| Crystal | Space group | Case | Method | Atomic volume [A^3/atom] | observed |
|---|---|---|---|---|---|
| Ca₂PdZn₂ | C2/m | - | AM05 | 21 | - |
| YAlO₂S | P4mm | - | HISS | 14 | - |
| SrCa₂SSe₂ | Immm | - | PET-OMat-S (machine-learned potential) | 27 | - |
| B2 NiAl | Pm-3m | - | DFT-PBEsol | 12 | volume = 11.96 Å³/atom (diffraction) |
| Cu2Sb-type manganese aluminum germanide | P4/nmm | at 10 GPa | DFT-PBEsol | 13 | MnAlGe (P4/nmm) at ambient pressure: volume = 15.15 Å³/atom (diffraction) |
| antiperovskite Sc₃InN | - | -1.2% uniaxial deformation along [110] | DFT-PBEsol | 17 | unstrained Sc3InN (Pm-3m): volume = 17.60 Å³/atom (diffraction) |
| Cu₂HgSnSSe₃ | Cm | - | PET-MAD-S 1.6 (machine-learned potential) | 24 | - |
| SrGa2H6 | R3m | - | r2SCAN+rVV10 | 15 | - |